DFT results

Hg3S2Se in C2, Bi substituting for S, 1 in 8
functional: PBE+D3(BJ)
remark: doubtful
calculated widest DOS gap near the Fermi level EF: 0.360 eV

SrBiTe2F, neutral point defect v_F in a sheet, 20-site supercell
functional: PBEsol
remark: doubtful: the moment doesn't fit the electron count, so bands are partly filled on this k-mesh
total spin magnetic moment of the cell: 0.778 Bohr magnetons
maximum local spin moment: 0.040 Bohr magnetons

Mg2Zr3O8 in P6_3mc
functional: MACE-MPA-0 (machine-learned potential)
shear modulus (VRH average): 51.63 GPa
modulus of elasticity (Hill average): 136.3 GPa
elastic constant C11: 284.0 GPa
elastic constant C12: 118.9 GPa
elastic constant C13: 70.69 GPa
elastic constant C33: 138.7 GPa

HfTaNbN3 in P2_1/m, neutral point defect v_Nb, vs. pure elements, 24 atoms/cell
functional: PET-OMAD-S (machine-learned potential)
energy of formation: 0.47 eV

ThGeO4 in I41/a, (001) surface, 14.3 Å film
functional: LDA
remark: doubtful: it includes the strain energy of another functional's geometry
surface energy: 1.22 J m-2

Cu3TaSe4 in P-43m, point defect Te_Se, 1 of 16 replaced
functional: PBE
remark: doubtful: it includes the strain energy of another functional's geometry
substitution energy: 0.52 eV

Ta6C5Si, (100) film, about 10 Å thick ({110} on the underlying cubic axes)
functional: PBE
unit cell dimension a: 4.611 Å
unit-cell parameter b: 6.516 Å
mean nearest-neighbour distance: 2.171 Å
vertical distance between the top and bottom atoms: 7.934 Å

hcp Ag
functional: PBEsol
remark: doubtful
density of states within about 0.4 eV of the Fermi energy: 0.283 states/eV per atom

PdNiAlBi in Pmn21, (100) surface, 8.3 Å film
functional: PBE
mean nearest-neighbour distance: 2.525 Å
separation of the film's two opposite outermost atomic planes: 6.617 Å
closest atom–atom distance: 2.425 Å

CaHfIrZn in F-43m
functional: PBEsol
unit cell dimension a: 6.639 Å
ρ: 10.81 g cm⁻³
mean nearest-neighbour distance: 2.875 Å
closest atom–atom distance: 2.875 Å

β-BiI
functional: r2SCAN+D3(BJ)
average volume per atom: 40.9 Å3/atom
measured: volume = 39.78 Å³/atom (diffraction)

TiNiGe in Pnma
functional: LDA
remark: doubtful: it includes the strain energy of another functional's geometry
E_form: -0.75 eV per atom

In2TeSe, sheet
functional: LDA
remark: doubtful
CBM depth below vacuum: 4.67 eV

PtNiSi2(100) slab in Pmn2_1, film thickness 10.6 Å
functional: PBEsol
remark: doubtful: it includes the strain energy of another functional's geometry
surface energy: 1.84 J m-2

Ni3In2Sb2 in C2/m
functional: PBE
average volume per atom: 18.5 Å3/atom

PdAuAg6 in P4/mmm, neutral point defect Pd_Au, 32-site supercell
functional: r2SCAN
density of states within about 0.4 eV of the Fermi energy: 0.248 states/eV per atom

ordered AlP0.8As0.2(100) slab in I-4, film thickness 4.4 Å
functional: PBE+D3(BJ)
E_vac − E_VBM: 5.15 eV

ordered AlAs0.5Sb0.5 in P3m1, neutral point defect v_Al (next to 3 As and 1 Sb), 36-site supercell
functional: PBE
total spin magnetic moment of the cell: 0.922 Bohr magnetons
maximum local spin moment: 0.051 Bohr magnetons

Al4PSbAs2 in Cm
functional: PBE+D3
remark: doubtful
electron effective mass: 0.32 m₀

TiTaSi2(11-20) slab in P-6m2, film thickness 5.8 Å
functional: PBE
density of states within about 0.2 eV of the Fermi energy: 0.757 states/eV per atom

Ba3HfNb2O9 in P4/mmm, neutral point defect v_O (site 4 of 4), vs. pure elements, 30 atoms/cell
functional: r2SCAN
energy of formation: 7.11 eV

ordered In0.5Ga0.5N(11-20) slab in P3m1, film thickness 6.7 Å
functional: HSE06@PBE
CBM depth below vacuum: 4.39 eV

Ta2ZnS4 in P-3m1, two-dimensional (2D) nanosheet, 2-layer
functional: PBE
remark: doubtful
work function φ: 5.28 eV

Ti2NbMoN4 in P-3m1, neutral point defect v_Mo, 32-site supercell
functional: rev-vdW-DF2
density of states within about 0.4 eV of the Fermi energy: 0.631 states/eV per atom

SnSi5C4Ge2 in P3m1, point defect Ga_Si (site 3 of 5), 20% Ga doping
functional: PBE
unit cell dimension a: 3.421 Å
unit-cell edge length c: 17.68 Å
⟨dNN⟩ (dopant site, 4-fold coordination): 2.084 Å

NaZnH3 in Pm-3m
functional: PET-MAD-S 1.6 (machine-learned potential)
average volume per atom: 9.7 Å3/atom

Ru(10-10) slab, film thickness 4.7 Å
functional: PBE+rVV10L
remark: doubtful: it includes the strain energy of another functional's geometry
surface energy: 3.25 J m-2

ordered Rb2Se0.25S0.75 in Pm-3m
functional: PBE
electron effective mass: 0.34 m₀

LaRu2As2(100) slab in I4/mmm, film thickness 4.2 Å
functional: PBEsol
mean nearest-neighbour distance: 2.511 Å
separation of the film's two opposite outermost atomic planes: 2.906 Å
closest atom–atom distance: 2.402 Å

TiVO4 in Cmmm, (100) surface, 12.8 Å film
functional: r2SCAN+D3(BJ)-ATM
remark: doubtful: differences from other cells or methods may come from unequal k-meshes, smearings or other settings
maximum local spin moment: 0.754 Bohr magnetons

layered LiCoO2 in R-3m
functional: PBEsol
average volume per atom: 7.9 Å3/atom
measured: volume = 8.06 Å³/atom (diffraction)

SnHfGeSiO8 in Pmmm
functional: PBE
remark: doubtful
mean electronic dielectric constant ε∞: 4.550
n∞ (orientational average): 2.133